First-principles data

V2O5 (space group C2/m)
functional: r2SCAN+rVV10
volume per atom: 12.5 Å^3/atom
lab value: V2O5 (Pmmn): volume = 12.91 Å³/atom (diffraction)

barium aluminum sulfide BaAl2S4 (space group Ama2, #40)
functional: r2SCAN
volume per atom: 25.6 Å^3/atom

Na2SrO2 (space group Fdd2)
functional: r2SCANh
volume per atom: 16.9 Å^3/atom

Zr6FeGa2 (space group P-62m)
functional: r2SCAN
volume per atom: 19.9 Å^3/atom

AgPS3 (space group C2/m)
functional: PBE
volume per atom: 25.4 Å^3/atom

Bi2FeGaO6 (space group C2/m)
functional: r2SCAN+U
volume per atom: 14.3 Å^3/atom

Li2TaNbO4 (space group C2), no spin
functional: r2SCAN
volume per atom: 9.4 Å^3/atom

HoAu3 intermetallic (space group Pmmn, #59)
functional: r2SCAN
volume per atom: 19.5 Å^3/atom
lab value: volume = 19.13 Å³/atom (diffraction)

Sb2SeS2 (space group Pnma, #62)
functional: HSEsol
volume per atom: 25.1 Å^3/atom

KMnGa2As (space group P4/mmm)
functional: r2SCAN
volume per atom: 21.9 Å^3/atom

cadmium hafnium oxide CdHfO3 (space group R32, #155)
functional: r2SCAN
volume per atom: 13.1 Å^3/atom

CsBr2F (space group Cmcm)
functional: r2SCAN+rVV10
volume per atom: 34.5 Å^3/atom